Computed values

formula & symmetry & case & method & remark & result & measured \\
\hline
tetragonal Al2PtRh & P4/mmm & - & DFT (PBEsol) & - & C44 100.4 GPa; ħω_p (directional average) 6.330 eV; in-plane Drude plasma frequency 7.116 eV; c-axis Drude plasma frequency 4.352 eV; direction-averaged ρλ 9.831 10⁻¹⁶ Ω m²; ρλ perpendicular to the c-axis 7.589 10⁻¹⁶ Ω m² & - \\
trigonal CdS4Se2Zn5 & P3m1 & under uniaxial strain of +1.6% in the [1-100] direction & WC & - & theoretical minimum vertical band gap 1.078 eV & - \\
orthorhombic ordered Ba0.5Sr0.5Zr0.5Ti0.5O3 & Pmm2 & - & DFT (PBEsol) & - & atomic volume 13.3 A^3/atom & - \\
1T-tin diselenide & P-3m1 & - & r²SCAN+rVV10 & - & theoretical energy gap 0.59 eV & band gap = 1.21 eV (1T layered hexagonal (trigonal), 77.6 K, scanning tunneling spectroscopy) \\
monoclinic PtSe2TaTe2 & Pm & - & DFT-LDA & doubtful: it includes the strain energy of another functional's geometry & enthalpy of formation -0.40 eV/atom & - \\
monoclinic B3N2P & C2/m & - & rev-vdW-DF2 & - & atomic volume 11.0 A^3/atom & - \\
CuInSnO4 & Pmc21 & at 10 GPa & DFT (PBEsol) & - & atomic volume 11.1 A^3/atom & - \\
trigonal AlAs3GaIn & P3m1 & - & GFN1-xTB (tight binding) & - & C44 12.63 GPa; Poisson's ratio (Hill) 0.367; empirically estimated Vickers hardness 2.659 GPa; polycrystalline longitudinal sound velocity 4.072 km/s; transverse acoustic velocity vT in polycrystalline form 1.865 km/s; Debye temperature from elastic constants 217.4 K & - \\
orthorhombic ordered Mg0.75Cd0.125Zn0.125Se & Cmmm & - & DFT-LDA & - & distance from zinc to the furthest atom in its first coordination sphere 2.690 angstrom & - \\
monoclinic O8Si3Ti & C2/m & lattice fixed to that of GeSi3O8 & r2SCAN meta-GGA & without LO-TO splitting & top zone-centre optical mode 952 1/cm & - \\
tetragonal Pd3Pt3Sb2 & I-4m2 & - & MACE-MPA-0 (machine-learned potential) & - & C44 41.14 GPa & - \\
half-Heusler BiCoHf & - & - & rSCAN & - & theoretical minimum vertical band gap 1.881 eV & - \\
tetragonal hafnium oxide & - & - & r2SCAN meta-GGA & - & atomic volume 11.1 A^3/atom & HfO2 (P21/c): volume = 11.53 Å³/atom (diffraction) \\
orthorhombic NiPd2Si6 & Immm & - & DFT-LDA & - & D(E) averaged from about 0.2 eV below to about 0.2 eV above EF 0.295 states/eV per atom & - \\
monoclinic ordered AlAs0.25P0.25Sb0.5 & Pm & P = 4.5 GPa & DFT (PBE) & doubtful & static dielectric constant ε0 12.1 & - \\
trigonal Cd2PbSSe2 & P-3m1 & - & AM05 & - & bulk modulus 65 GPa & - \\
monoclinic divanadium hydride & C2/m & (001) in-plane biaxial strain of +1.5% & DFT (PBE) & - & atomic volume 9.8 A^3/atom & - \\
orthorhombic Co4Fe2MnNi5 & Pmmm & under uniaxial strain of +2.4% in the [001] direction & MACE-MPA-0 (machine-learned potential) & - & E_strained − E_unstrained 2.912 meV atom⁻¹; σ_uniaxial (tensile > 0) 3.603 GPa & - \\
rhombohedral AlGaS3 & R32 & - & MACE-MPA-0 (machine-learned potential) & - & GH 33.64 GPa; VRH-averaged elastic modulus E 89.87 GPa; C11 148.5 GPa; C12 77.70 GPa; C13 52.98 GPa; C33 156.6 GPa & - \\
orthorhombic NbO8Ti2V & Pmmm & (001) in-plane biaxial strain of -0.5% & DFT (PBE) & - & total magnetic moment per atom 0.14 μ_B/atom & - \\
orthorhombic HfPb2S6Sn & Amm2 & - & MACE-MPA-0 (machine-learned potential) & doubtful: it relaxed to a cell whose proportions differ from the given one's by over 8% & enthalpy of formation -0.65 eV/atom & - \\
ZrSe2 & - & sheet, on the lattice of ZrS2 & LDA (VWN) & - & D(E) averaged from about 0.2 eV below to about 0.2 eV above EF 0.163 states/eV per atom & - \\
Bi2FeAlO6 & R3 & +0.75% biaxial strain in the (0001) plane & MACE-MPA-0 (machine-learned potential) & - & E_strained − E_unstrained 1.297 meV atom⁻¹; average in-plane stress (tensile positive) 2.245 GPa & - \\
monoclinic AlBGa4P6 & Cm & - & MACE-MPA-0 (machine-learned potential) & - & bulk modulus 82 GPa & - \\
cubic titanium orthosilicate & F-43m & - & DFT (PBE) & - & theoretical energy gap 4.00 eV & - \\
L10 CuNi & P4/mmm & - & DFT (PBEsol) & - & atomic volume 10.8 A^3/atom & - \\
Lu4As3P & Pm-3m & - & PET-MAD-S 1.6 (machine-learned potential) & - & enthalpy of formation -1.75 eV/atom & - \\
zincblende Sn0.5Ge0.5 & - & - & WC & - & bulk modulus 53 GPa & - \\
hexagonal manganese selenide & P6_3/mmc & (11-20) in-plane biaxial strain of +1.2% & DFT (PBEsol) & not the ground state & D(E) averaged from about 0.2 eV below to about 0.2 eV above EF 0.761 states/eV per atom; mean Fermi velocity ⟨vF⟩ 3.824 10⁵ m/s; degree of spin polarisation around EF -5.61 %; largest atomic spin magnetic moment 3.692 Bohr magnetons; E_strained − E_unstrained 0.676 meV atom⁻¹; average in-plane stress (tensile positive) 0.868 GPa & - \\
cubic Ba2BiO6Ta & - & - & AM05 & - & theoretical minimum vertical band gap 2.566 eV & Ba2BiO6Ta (R-3): band gap = 3.2 eV (film, 40 nm, optical absorption) \\
trigonal zinc sulfide & P3m1 & (0001) in-plane biaxial strain of -1% & DFT (PBEsol) & - & effective mass of electrons 0.17 mₑ & unstrained ZnS (phase not stated): electron mass = 0.28 m_e (300 K) \\
orthorhombic nickel germanide & Pnma & lattice fixed to that of PdGe & r2SCAN meta-GGA & - & D(E) averaged from about 0.2 eV below to about 0.2 eV above EF 0.371 states/eV per atom & - \\